formula & symmetry & functional & remark & volume [Å³/atom] & observed \\
\hline
Ba-Au-Ag compound Ba3AuAg3 & No. 12 & r2SCAN & - & 33 & - \\
Al2In3NAs3Sb & No. 8 & PET-OMAD-S (machine-learned potential) & - & 24 & - \\
Mg-Nb-Pd compound Mg2NbPd3 & No. 123 & r²SCAN+D3(BJ)-ATM & - & 16 & - \\
Ta-W compound TaW2 & No. 194 & EAM (force field) & - & 18 & - \\
Mn-Rh-Pd compound MnRh2Pd6 & No. 12 & MACE-MPA-0 (machine-learned potential) & not the ground state & 15 & - \\
ZrTi2SiO8 & No. 65 & HSE06 & - & 10 & - \\
Bi3Sb5O14 & No. 1 & r2SCAN & - & 15 & - \\
Sr3Bi2 & R-3c & PBEsol & - & 45 & - \\
Ba-Mg-Au-Ag compound BaMgAuAg & No. 160 & PBEsol & - & 27 & - \\
tetragonal thallium monosulfide & No. 140 & PBEsol & - & 25 & volume = 25.76 Å³/atom (diffraction) \\
lithium germanide Li3Ge & No. 71 & optPBE-vdW & - & 15 & - \\
zirconium niobium iron phosphide ZrNbFe2P2 & No. 31 & HISS & - & 13 & - \\
Cr-Ru compound CrRu3 & No. 194 & LAK & - & 14 & - \\
calcium ruthenium boride CaRuB & No. 129 & PBEsol & - & 21 & - \\
RuIrCo4 & Amm2 & SevenNet-0 (machine-learned potential) & - & 12 & - \\
chalcopyrite CdGeP2 & I-42d & r2SCAN & - & 22 & volume = 22.15 Å³/atom (diffraction) \\
Sr-Ni-Pd-Sn compound Sr2Ni3Pd3Sn & No. 1 & PBEsol & - & 18 & - \\
AgPd2Bi & P4/mmm & PBEsol & - & 18 & - \\
Cu-Al compound CuAl4 & No. 166 & r²SCAN+D3(BJ) & - & 15 & - \\
potassium manganese mercury chloride K2MnHgCl6 & No. 2 & r2SCAN & not the ground state & 26 & - \\
V-W compound V4W & No. 166 & r2SCAN & - & 14 & - \\
Bi3Sb3S4Te5 & No. 1 & PET-OMAD-S+D3(BJ) (machine-learned potential) & - & 27 & - \\
irarsite (IrAsS) & No. 198 & PBEsol & - & 16 & - \\
Zr4HfWPd2Si8 & No. 8 & SevenNet-0 (machine-learned potential) & doubtful: it relaxed to a cell whose proportions differ from the given one's by over 8% & 16 & - \\